Simulation summary

Formula; Symmetry; System; Method; Remark; Result; observed
RuSc₅N₆; P-3m1, #164; -; DFT (LDA); -; density of states within about 0.4 eV of the Fermi energy 0.284 states/eV per atom; -
AlBN₂; P3m1, #156; -2.4% equibiaxial strain in (0001), other strain components zero; DFT-PBEsol; -; "average nearest-neighbour interatomic distance 1.622 Å; shortest center-to-vertex distance in the Al coordination polyhedron 1.777 Å; distance from aluminum to the furthest atom in its first coordination sphere 1.876 Å"; -
Mo2Se3Te; P3m1; P3m1 order with 6% unlike pairs; PBE+D3(BJ); -; "a-axis lattice constant 3.327 Å; c-axis length 12.94 Å; calculated density 7.449 g/cc; average nearest-neighbour interatomic distance 2.559 Å"; -
AlGa₅N₆; R3, #146; -; r2SCAN+rVV10; -; hole effective mass (harmonic mean over directions) 0.494 m_0; -
Al₃AgNi₃Fe; P4mm, #99; -; PET-OMat-S (machine-learned potential); -; ΔEf -0.4 eV atom⁻¹; -
ZrSrAs₂; R-3m, #166; -; DFT-PBE; -; ΔEf -1.2 eV atom⁻¹; -
hcp elemental silver; -; -; GFN1-xTB (tight binding); without LO-TO splitting; top zone-centre optical mode 163 cm⁻¹; -
NiAg; R-3m; +1.5% uniaxial strain along [0001], other dimensions held; EAM (force field); -; lowest ω_opt(Γ) (< 0 if imaginary) 88.60 cm⁻¹; -
NbVC₂; P4/mmm, #123; -; PET-OMAD-S (machine-learned potential); -; ΔEf -0.5 eV atom⁻¹; -
ordered Al₀.₅In₀.₅GaS₃; R3, #146; strained +3.6% in shear between [0001] and [1-100]; DFT-PBEsol; doubtful; hole effective mass (harmonic mean over directions) 0.669 m_0; -
Sn₂CdO₃; C2/m, #12; [010] axis strained uniaxially by +1.2%; PET-OMAD-S (machine-learned potential); -; "strain-induced change in total energy 1.131 meV atom⁻¹; axial stress under uniaxial loading (tensile positive) 1.667 GPa"; -
LuH₂Cl; P6/mmm, #191; same cell size and shape as YH₂Cl; DFT-PBEsol; without LO-TO splitting; top zone-centre optical mode 1287 cm⁻¹; -
diamond-cubic Ge; Fd-3m; -; DFT-r2SCAN; -; atomic volume 23 Å3/atom; volume 22.64 Å³/atom (298 K, diffraction)
AlGa₂P₂As; I-4m2, #119; -; MACE-MPA-0 (machine-learned potential); -; c44 54.38 GPa; -
titania (TiO₂); Fd-3m, #227; -; SevenNet-l3i5 (machine-learned potential); -; bulk modulus B 88 GPa; TiO2 (rutile, P42/mnm): bulk modulus 213.6 GPa (single crystal, 298 K, isothermal, ultrasonic)
Ti₂ZrPb₃O₉; P4mm, #99; -; DFT-PBE; -; bulk modulus B 59 GPa; -